First-principles data

tetragonal Fe2Co2PtNi in P4mm, (001)-plane biaxial strain: +1.2% by EAM (force field) -> volume 12 Å³/atom
t-zirconia, 1.5 GPa by PET-MAD-S 1.6 (machine-learned potential) -> volume 11 Å³/atom; vs expt.: ZrO2 (P42/nmc) at ambient pressure: volume = 11.13 Å³/atom (diffraction)
orthorhombic In4PAs2Sb in Pmm2, (001)-plane biaxial strain: -1.2% by GFN1-xTB (tight binding) -> volume 29 Å³/atom
cubic YSn3 by PBE -> volume 26 Å³/atom
Sr2RuTaO6 in P4/mmm, -0.8% biaxial strain in the (001) plane by PBEsol -> volume 12 Å³/atom
tetragonal BaPbHf2O6 in P4/mmm by PBE -> volume 15 Å³/atom
TiSiO4 in F-43m by rigid-ion Morse (force field) -> volume 20 Å³/atom
CuAu-ordered InGaP2, uniaxial strain ∥ [110]: +1.5% by PBEsol -> volume 23 Å³/atom
orthorhombic Fe3Co4Ni5 in Pmmm by MACE-MPA-0 (machine-learned potential) -> volume 11 Å³/atom
MnFe4Pt2Ni3 in P4mm by PET-OMat-S (machine-learned potential) -> volume 12 Å³/atom
monoclinic Hf6CN3 in Pm, (100)-plane biaxial strain: -0.75% by r2SCAN -> volume 14 Å³/atom
monoclinic Pt2Ir2SiGe3 in Pm by revTPSS -> volume 15 Å³/atom